Nd(SO4)(OH) (P21/c): theory against experiment

Volume. Calculations give 11.5 Å³/atom with DFT (r2SCAN). Measurements give 11.42 Å³/atom (293 K, diffraction) and 11.39 Å³/atom (90 K, diffraction).